Simulation summary

Q: What does revPBE give for HfVO₄ in I4₁md (remark: doubtful: it includes the strain energy of another functional's geometry)?
A: The enthalpy of formation is -2.7 eV/atom.

Q: What does optB88-vdW give for Sn4ZrSe10 in P-3m1 (on the lattice of Sn4GeSe10) (remark: doubtful: the gap is so narrow that the bands may be inverted)?
A: The hole conductivity effective mass (directional harmonic mean) is 0.455 m_0.

Q: What does GW (G0W0 from PBE) give for GeO2 in P6222 (at 6 GPa)?
A: The calculated bandgap is 6.6 eV.
In the lab, GeO2 (rutile, P42/mnm) at ambient pressure shows a band gap of 4.68 eV (10 K, optical absorption).

Q: What does PBE give for NbRuC in P-62m?
A: The electronic DOS in a window of about ±0.2 eV centered on the Fermi energy is 0.581 states/eV per atom.

Task: estimate the PBEsol result for ZrNb₃Si₄ in Pmm2.
Answer: V/N 16 Å³ per atom

Task: estimate the PBEsol result for CuTlF₄ in Cmmm (P = 1 GPa).
Answer: a 7.052 Å, lattice parameter b 7.165 Å, lattice parameter c 3.357 Å, ρ 6.734 g/cc, ⟨d_NN⟩ 2.075 Å and avg. NN distance at the Tl site (6 neighbors) 2.289 Å

Task: estimate the PBE result for ordered Si₀.₁₂₅Ge₀.₈₇₅ in P-43m ((001) biaxial strain, ε_∥ = -1.5%, ε_⊥ = 0).
Answer: calculated bandgap 0.1 eV

Q: What does PBEsol give for Heusler AuCuZn2 in Fm-3m (remark: without LO-TO splitting)?
A: The maximum zone-center phonon frequency (no LO-TO splitting) is 172 cm^-1.

Task: estimate the GLLB-SC result for Sc₂YInO₆ in R3 ((0001) plane strained biaxially by +1.5%).
Answer: calculated bandgap 6.2 eV

Task: estimate the PBE result for ordered Cu₂Sn₀.₅Si₀.₅O₄ in P2/m ((001) plane strained biaxially by -1.5%).
Answer: V/N 10 Å³ per atom

Task: estimate the PBEsol result for CaAl₂ZrO₆ in R32 (P = 1.5 GPa).
Answer: V/N 10 Å³ per atom

Task: estimate the PBEsol result for NaZnAs in P4/nmm ((001) biaxial strain, ε_∥ = +2.25%, ε_⊥ = 0) (remark: without LO-TO splitting).
Answer: maximum zone-center phonon frequency (no LO-TO splitting) 222 cm^-1

Task: estimate the PBE result for TaHfC₂ in P-6 (fixed TaNbC₂ cell).
Answer: electronic DOS in a window of about ±0.4 eV centered on the Fermi energy 0.514 states/eV per atom

Task: estimate the PBEsol result for Ta₃VO₁₀ in Amm2 (remark: doubtful).
Answer: hole conductivity effective mass (directional harmonic mean) 7.023 m_0

Task: estimate the PBEsol result for Mo₃Cr₃Si₂ in R32 (uniaxially strained by +1.5% along [0001]).
Answer: electronic DOS in a window of about ±0.2 eV centered on the Fermi energy 0.647 states/eV per atom, E_strained − E_unstrained 2.866 meV/atom and uniaxial stress (tension positive) 4.958 GPa

Task: estimate the PBE result for Li₆Hf₂O₇ in C2/c (uniaxially strained by +2.4% along [100]).
Answer: hole conductivity effective mass (directional harmonic mean) 1.242 m_0, E_strained − E_unstrained 3.234 meV/atom and uniaxial stress (tension positive) 4.331 GPa

Q: What does PBE+D3(BJ) give for 1T-HfS₂ in P-3m1 (uniaxially strained by +1% along [1-100])?
A: The V/N is 22 Å³ per atom.

Task: estimate the PBEsol result for a two-dimensional crystal of WSSe (strained +1.5% along both in-plane axes).
Answer: E_strained − E_unstrained 6.454 meV/atom and mean normal membrane stress (tension positive) 2.385 N/m

Q: What does PBEsol give for SnHf₃O₈ in P3m1 ((10-10) plane strained biaxially by -2%) (remark: doubtful)?
A: The hole conductivity effective mass (directional harmonic mean) is 1.786 m_0 and the E_strained − E_unstrained is 5.217 meV/atom.

Task: estimate the r2SCAN+rVV10 result for MoSi2-type Ti2Pd in I4/mmm.
Answer: V/N 16 Å³ per atom
Measurements on it find a volume of 16.00 Å³/atom (diffraction).

Q: What does BLYP give for rock salt ScS in Fm-3m ((110) plane strained biaxially by -0.75%)?
A: The V/N is 19 Å³ per atom.
As measured, unstrained ScS (Fm-3m) has a volume of 17.23 Å³/atom (diffraction).

Q: What does PBEsol give for ordered NiSi₀.₁₂₅Ge₀.₈₇₅ in Pm ((001) plane strained biaxially by +1.6%)?
A: The E_strained − E_unstrained is 4.935 meV/atom and the half-trace of the in-plane stress tensor (compression negative) is 3.733 GPa.

Q: What does PET-OMat-S (machine-learned potential) give for MoCoAl4 in R-3m (remark: doubtful: it relaxed to a cell whose proportions differ from the given one's by over 8%)?
A: The enthalpy of formation is 0.0 eV/atom.

Task: estimate the PET-OMAD-S (machine-learned potential) result for MoIrSiGe in Pmm2 (P = 6 GPa).
Answer: V/N 13 Å³ per atom

Task: estimate the PBEsol result for Ni4AgCuSn2 in P4/mmm.
Answer: V/N 13 Å³ per atom

Task: estimate the PBEsol result for Ca₆GaN₅ in P6₃/mcm (fixed Sr₆GaN₅ cell).
Answer: calculated direct band gap 0.900 eV

Q: What does PBEsol give for Li₄SrSe₂I₂ in P4/mmm?
A: The electron effective mass m* is 0.55 m_0.

Q: What does PBEsol give for cubic CaRuO₃ in Pm-3m (remark: not the ground state; doubtful)?
A: The magnetization M is 0.3 Bohr magnetons per atom.

Q: What does PBEsol give for Na3InF6 in Fm-3m (at 5 GPa)?
A: The a is 8.213 Å, the ρ is 3.571 g/cc, the ⟨d_NN⟩ is 2.206 Å, the minimum distance from In to its nearest neighbors is 2.024 Å, the maximum first-shell bond length around indium is 2.024 Å and the relative volume change is -8.525 %.

Task: estimate the SevenNet-l3i5 (machine-learned potential) result for CdInAlO₄ in R3m ((0001) plane strained biaxially by +0.75%).
Answer: V/N 13 Å³ per atom

Task: estimate the PBEsol result for monoclinic WO₃ in P2₁/c ((001) plane strained biaxially by +0.8%).
Answer: a 7.684 Å, lattice parameter b 7.558 Å, lattice parameter c 7.663 Å, ρ 6.920 g/cc, ⟨d_NN⟩ 1.811 Å and minimum distance from W to its nearest neighbors 1.802 Å
In the lab, WO3 (monoclinic, P21/c) shows a = 7.297, b = 7.528, c = 7.68 Å (powder, P21/n setting, XRD Rietveld refinement, on the paper's own axes). In the lab, unstrained WO3 (P21/c) shows a density of 7.16 g/cm³ (specific gravity).

Task: estimate the PBEsol result for pyrochlore Lu₂Zr₂O₇.
Answer: V/N 13 Å³ per atom